Task: estimate the GGA-PBE result for LaTe (lanthanum monotelluride) (Fm-3m) (on the lattice of LaSe).
Answer: mean nearest-neighbour distance 3.052 Å and average distance from the Te site to its 6 nearest neighbors 3.052 Å

Task: estimate the r²SCAN result for NbMoAl6 (Cmmm).
Answer: density of states within about 0.2 eV of the Fermi energy 0.362 states/eV per atom, G_VRH 101.8 GPa, isotropic Young's modulus in the Voigt–Reuss–Hill (VRH) scheme 247.1 GPa, νH 0.214, longitudinal wave velocity of the polycrystalline aggregate 7.662 km/s and polycrystalline transverse sound velocity 4.620 km/s

Task: estimate the rev-vdW-DF2 result for VPtS4 (P2/m).
Answer: formation energy from the elements -0.65 eV per atom

Q: What does r²SCAN give for BaZrAl8 (C2/m) (+3.6% uniaxial strain along [010], other dimensions held) (remark: doubtful)?
A: The strain energy is 8.441 meV/atom.

Q: What does LDA give for Pb2Ge (Fm-3m)?
A: The atomic volume is 28.3 Å^3/atom.

In the lab, Ga2O3 (corundum, R-3c) shows a highest zone-centre phonon of 686.7 cm⁻¹ (film, Raman scattering).
Q: What does GFN1-xTB (tight binding) give for alpha-gallium oxide (R-3c) (+2% biaxial strain in the (0001) plane, other dimensions held) (remark: without LO-TO splitting)?
A: The highest optical phonon frequency at Γ is 510 cm⁻¹.

Q: What does vdW-DF give for MnFePd (Cm) (on the lattice of MnFeNi)?
A: The density of states within about 0.4 eV of the Fermi energy is 1.055 states/eV per atom and the max. atomic spin moment ms is 1.586 Bohr magnetons.

Q: What does LDA give for a sheet of SnS (tin monosulfide) (+0.8% uniaxial strain along a shortest lattice vector)?
A: The min. optical phonon freq. at Γ (imag. as negative) is 48.57 cm⁻¹.

Q: What does GGA-PBEsol give for Cs3RbPt2Cl12 (P-4m2)?
A: The theoretical band-gap energy is 1.95 eV.

Task: estimate the GGA-PBE result for HgZnGa4S8 (C2) (at 3 GPa).
Answer: cell parameter a 12.07 Å, b lattice parameter 5.183 Å, cell parameter along the c axis 10.35 Å, calculated density 4.543 g/cc, mean nearest-neighbour distance 2.317 Å and shortest S–X distance (X in the first shell) 2.294 Å

Q: What does GGA-PBE give for Li8TiO6 (P63cm) (remark: doubtful: it includes the strain energy of another functional's geometry)?
A: The formation energy from the elements is -2.15 eV per atom.

Task: estimate the LDA result for HgCr2S4 (Fd-3m) (remark: doubtful: it includes the strain energy of another functional's geometry).
Answer: formation energy from the elements -0.62 eV per atom

As measured, unstrained ZnAs (Pbca) has a band gap of 0.9 eV (diffuse reflectance).
Q: What does PBE+D3(BJ) give for orthorhombic zinc monoarsenide (+2.4% uniaxial strain along [010], other dimensions held) (remark: doubtful: the k-points may have missed a band edge, or a crossing of bands)?
A: The theoretical band-gap energy is 0.26 eV.

Task: estimate the SevenNet-l3i5 (machine-learned potential) result for Cs2SBr3I3 (R3m).
Answer: G_VRH 2.70 GPa, isotropic Young's modulus in the Voigt–Reuss–Hill (VRH) scheme 7.35 GPa, elastic stiffness c11 12.14 GPa, elastic stiffness c12 6.97 GPa, elastic stiffness c13 6.85 GPa and elastic stiffness c33 14.63 GPa

Q: What does RPBE give for K2CuBiBr6 (Fm-3m) (at 1 GPa)?
A: The atomic volume is 33.7 Å^3/atom.

Task: estimate the SevenNet-0 (machine-learned potential) result for rock-salt HfC (Fm-3m) (-1% biaxial strain in the (001) plane).
Answer: strain energy 4.933 meV/atom and average in-plane stress (σxx + σyy)/2 (tensile > 0) -6.450 GPa

Task: estimate the GGA-PBEsol result for antiperovskite Ca3SnO (Pm-3m) (-1.5% biaxial strain in the (001) plane) (remark: without LO-TO splitting).
Answer: highest optical phonon frequency at Γ 336 cm⁻¹

Q: What does HSE06@PBE give for perovskite potassium zinc fluoride (Pm-3m) (-1.5% uniaxial strain along [001])?
A: The theoretical band-gap energy is 6.29 eV.

Q: What does HSE06@PBE give for LaYAl2O6 (I-42m) (-1.5% biaxial strain in the (001) plane)?
A: The theoretical minimum direct energy gap is 5.285 eV.

Task: estimate the PET-MAD-S 1.6+D3(BJ) (machine-learned potential) result for Ga3AlPAs3 (R3m) (+2% biaxial strain in the (0001) plane).
Answer: strain energy 8.375 meV/atom and average in-plane stress (σxx + σyy)/2 (tensile > 0) 3.003 GPa

Task: estimate the PW91 result for CdZn5S3Se3 (Cm) (-1.5% biaxial strain in the (100) plane).
Answer: mh* (harmonic average over directions) 0.383 m₀

Q: What does GGA-PBE give for GaAlB2N4 (P1) (P1 order with 54% unlike pairs) (remark: doubtful: it includes the strain energy of another functional's geometry)?
A: The formation energy from the elements is -0.70 eV per atom.

Q: What does GGA-PBE give for Ba3SnTi2O9 (Cmm2)?
A: The conduction-band effective mass is 1.08 m₀.

Task: estimate the r²SCAN result for fluorite-type PtAl2 (Fm-3m).
Answer: density of states within about 0.2 eV of the Fermi energy 0.375 states/eV per atom and average vF 10.40 10⁵ m/s

Q: What does HSE06@PBE give for GeSi3 (Cmcm)?
A: The theoretical band-gap energy is 1.04 eV.

Q: What does GGA-PBE give for NiCu3 (Pmmm)?
A: The atomic volume is 11.6 Å^3/atom.

Q: What does r²SCAN give for La2TiO5 (Pnma) (+2.4% uniaxial strain along [100], other dimensions held)?
A: The theoretical band-gap energy is 3.80 eV.

Task: estimate the r²SCAN result for ScInGa2O6 (R3) (+1.5% biaxial strain in the (0001) plane).
Answer: out-of-plane strain ε⊥ for the (0001) orientation -1.310 %

Q: What does GGA-PBE give for VMoC2 (P4/mmm)?
A: The formation energy from the elements is -0.19 eV per atom.

Q: What does GGA-PBE give for CdScGaC2 (P-4m2)?
A: The formation energy from the elements is 0.83 eV per atom.

Task: estimate the HSE06@PBE result for HfZrO4 (P-4m2) (-2% uniaxial strain along [001]).
Answer: theoretical minimum direct energy gap 6.185 eV

Q: What does r²SCAN give for LiCuMnO3 (C2/m)?
A: The max. atomic spin moment ms is 3.620 Bohr magnetons.